Computed values

Within DFT (LDA), GeO<sub>8</sub>SiZr<sub>2</sub> (I-4) (under uniaxial strain of -3% in the [100] direction, other dimensions fixed) is found to have a theoretical VBM–CBM gap of 4.2 eV. Heusler Ru<sub>2</sub>SnTi (Fm-3m) (fixed Ru<sub>2</sub>FeSn cell) was studied in DFT (r2SCAN) (remark: doubtful: the gap is so narrow that the bands may be crossed or inverted), where its theoretical VBM–CBM gap equals 0.1 eV. cubic STO was studied in DFT (r2SCAN), where its theoretical VBM–CBM gap equals 2.3 eV. Experimentally, it has a band gap of 3.2 eV (298 K). hexagonal Ni2In (P63/mmc) (at 6 GPa) was studied in AM05, where its theoretical VBM–CBM gap equals 0.0 eV. A sheet of Bi2Sb2Te3Se3 was studied in HSE06@PBE, where its theoretical VBM–CBM gap equals 0.8 eV. Within optB88-vdW, WMoO5 (I4mm) (at 5 GPa) is found to have a theoretical VBM–CBM gap of 0.0 eV. MnFe2O4 (F-43m) was studied in DFT-PBEsol, where its theoretical VBM–CBM gap equals 0.0 eV. Experiment gives MnFe2O4 (Fd-3m) an optical gap of 1.5 eV (nanostructure, 6 nm, diffuse reflectance). Within GW (G₀W₀@PBE), AlLuO3 (P3m1) (remark: doubtful) is found to have a theoretical VBM–CBM gap of 1.8 eV. Al2 Ga1 In1 N4 (P-42m) was studied in WC, where its theoretical VBM–CBM gap equals 1.9 eV. Within HSEsol, gallium aluminum arsenide (Ga<sub>2</sub>AlAs<sub>3</sub>) (P3m1) is found to have a theoretical VBM–CBM gap of 1.3 eV. potassium copper silver phosphide (K<sub>4</sub>CuAgP<sub>2</sub>) (C2/m) was studied in hybrid DFT (HSE06), where its theoretical VBM–CBM gap equals 1.7 eV. strontium palladium oxide (Sr<sub>2</sub>PdO<sub>3</sub>) (Immm) (uniaxial strain ε = +1% along [001]) was studied in HSE06@PBE, where its theoretical VBM–CBM gap equals 1.9 eV. zirconium titanium sulfide (ZrTiS<sub>4</sub>) (P-3m1) was studied in optB88-vdW, where its theoretical VBM–CBM gap equals 0.2 eV. calcium magnesium silver nitride (CaMgAgN) (F-43m) was studied in hybrid DFT (HSE06) (remark: doubtful: the gap is so narrow that the bands may be crossed or inverted), where its theoretical VBM–CBM gap equals 0.1 eV. Zr3Si3N8 (Pm) (on the lattice of Ge3Si3N8) was studied in DFT-PBE, where its theoretical VBM–CBM gap equals 1.9 eV. Within DFT-PBE, intermetallic MnCoPtNi (Pmmm) ((001) in-plane biaxial strain of +1.5%) is found to have a theoretical VBM–CBM gap of 0.0 eV. Within DFT (LDA), LiI (Fm-3m) (at 4 GPa) is found to have a theoretical VBM–CBM gap of 4.3 eV. In the lab, LiI (Fm-3m) at ambient pressure shows a band gap of 6.0 eV. Within DFT-PBEsol, lutetium scandium aluminum oxide (LuScAl<sub>2</sub>O<sub>6</sub>) (R3) is found to have a theoretical VBM–CBM gap of 4.8 eV. aluminum indium gallium oxide (AlIn<sub>2</sub>GaO<sub>6</sub>) (R3) was studied in r2SCANh, where its theoretical VBM–CBM gap equals 3.9 eV. Within HSE06@PBE, tungsten molybdenum telluride (WMoTe<sub>4</sub>) (P-3m1) is found to have a theoretical VBM–CBM gap of 1.1 eV. Within PBE0, InScAlN3 (P3m1) (on the lattice of InGaAlN3) is found to have a theoretical VBM–CBM gap of 3.3 eV. Within HSEsol, indium aluminum nitride (InAlN<sub>2</sub>) (P3m1) is found to have a theoretical VBM–CBM gap of 1.5 eV. Experiment gives Al0.5In0.5N (alloy, wurtzite, P63mc) an optical gap of 2.56 eV (film, sputtered on sapphire, degenerate n-type 10^20-10^21 cm-3, Burstein-Moss shifted). Within optB86b-vdW, YScGaN3 (I4mm) is found to have a theoretical VBM–CBM gap of 0.7 eV. Within rVV10, Al<sub>2</sub>Ge<sub>2</sub>Se<sub>5</sub> (P-3m1) is found to have a theoretical VBM–CBM gap of 0.0 eV. scandium calcium tantalum oxide (ScCa<sub>2</sub>TaO<sub>6</sub>) (Pmm2) (fixed ScPb<sub>2</sub>TaO<sub>6</sub> cell) was studied in DFT (LDA), where its theoretical VBM–CBM gap equals 2.8 eV. C<sub>2</sub>Hf<sub>3</sub>N<sub>3</sub>Zr<sub>2</sub> (R3m) ((0001) plane strained biaxially by +1.6%, remaining dimensions unchanged) was studied in DFT-PBE, where its theoretical VBM–CBM gap equals 0.0 eV. Within HSE06@PBE, a sheet of InGaSe2 (+2.4% biaxial strain in its plane) is found to have a theoretical VBM–CBM gap of 1.9 eV. Within DFT-PBEsol, iron cadmium silicide (FeCdSi<sub>2</sub>) (Pmn2<sub>1</sub>) (under 6 GPa pressure) is found to have a theoretical VBM–CBM gap of 0.0 eV. Within hybrid DFT (HSE06), copper indium scandium oxide (Cu<sub>2</sub>InScO<sub>4</sub>) (P312) is found to have a theoretical VBM–CBM gap of 2.5 eV. H<sub>3</sub>Mg<sub>3</sub>P (Pm-3m) was studied in GW (G₀W₀@PBE), where its theoretical VBM–CBM gap equals 3.5 eV. Within HSE06@PBE, a sheet of Mo2S3Te (-3% biaxial strain in its plane) is found to have a theoretical VBM–CBM gap of 1.7 eV. Within GW (G₀W₀@PBE), GeSi<sub>5</sub> (P3m1) ((0001) in-plane biaxial strain of +1.5%) is found to have a theoretical VBM–CBM gap of 0.9 eV.